DFT-PBE gives monoclinic SnSiO4 (P2_1) a minimum first-shell distance around Si of 1.632 Å and a distance from Si to its farthest first-shell neighbor of 1.638 Å. DFT-r2SCAN gives rhombohedral Cd4SeTe3 (R3m) a mass per unit volume of 5.628 g cm⁻³, a mean NN distance of 2.769 Å, a length of lattice vector a of 4.565 Å, a cell parameter along the c axis of 44.70 Å and a shortest distance between cadmium and a neighbouring atom of 2.661 Å. WC predicts that monoclinic Cu2In2Se3S (C2) has a formation enthalpy of -0.40 eV atom⁻¹. DFT (LDA) predicts that orthorhombic ZrHfO4 (Pnc2) (remark: doubtful: it includes the strain energy of another functional's geometry) has a formation enthalpy of -3.89 eV atom⁻¹. GW (G₀W₀@PBE) predicts that YTaO4 (Cmmm) has a calculated band gap of 4.28 eV. Measurements on YTaO4 (phase not stated) find an optical gap of 5.2 eV (luminescence excitation spectrum). DFT-PBE predicts that Li3Ga (Fm-3m) (+0.5% uniaxial strain along [111]) has an average DOS within approximately ±0.2 eV of the Fermi level of 0.402 states/eV per atom, an avg. Fermi velocity vF of 8.058 10⁵ m/s, a strain energy Es of 0.077 meV atom⁻¹ and a uniaxial normal stress (compression negative) of 0.297 GPa. DFT-PBEsol predicts that trigonal PbSi3C2Ge2 (P3m1) has an average DOS within approximately ±0.2 eV of the Fermi level of 0.209 states/eV per atom. DFT-PBEsol predicts that orthorhombic Cs2Ni3P2I2 (Fmm2) has a length of lattice vector a of 6.302 Å, a b of 14.94 Å, a cell parameter along the c axis of 10.87 Å, a mass per unit volume of 4.916 g cm⁻³, a mean NN distance of 2.589 Å and a minimum first-shell distance around Cs of 3.610 Å. DFT-PBE predicts that tetragonal ZrFeAuIn (P4mm) has a formation enthalpy of -0.19 eV atom⁻¹. TPSS gives orthorhombic Sn2Cd2Se3Te (Pmmm) an average DOS within approximately ±0.2 eV of the Fermi level of 0.176 states/eV per atom. DFT-PBEsol gives Pb3ZrTi2O9 (Pmm2) (-0.8% biaxial strain in the (001) plane) a calculated band gap of 2.17 eV. DFT-PBEsol gives orthorhombic NiSi (Pnma) (-1.5% (001) biaxial strain) a volume per atom of 11.6 Å³/atom. In experiments on unstrained NiSi (Pnma), the volume is 12.10 Å³/atom (diffraction). DFT-PBE predicts that hexagonal WMoCo3Ru3 (P-6m2) (at a pressure of 10 GPa) has a relative volume change of -3.207 %. GW (G₀W₀@PBE) predicts that wurtzite ZnO (P6_3mc) has a calculated Eg^dir of 2.156 eV. In experiments on it, the band gap is 3.3 eV (hexagonal). DFT-r2SCAN predicts that CoP3 skutterudite has a calculated band gap of 0.00 eV. Experimentally, CoP3 (Im-3) has an optical gap of 0.45 eV (at an unstated temperature). DFT-PBEsol gives orthorhombic WMo (Cmmm) (+1.6% (100) biaxial strain) a lowest zone-center optical phonon frequency (negative if imaginary) of 142.1 cm^-1.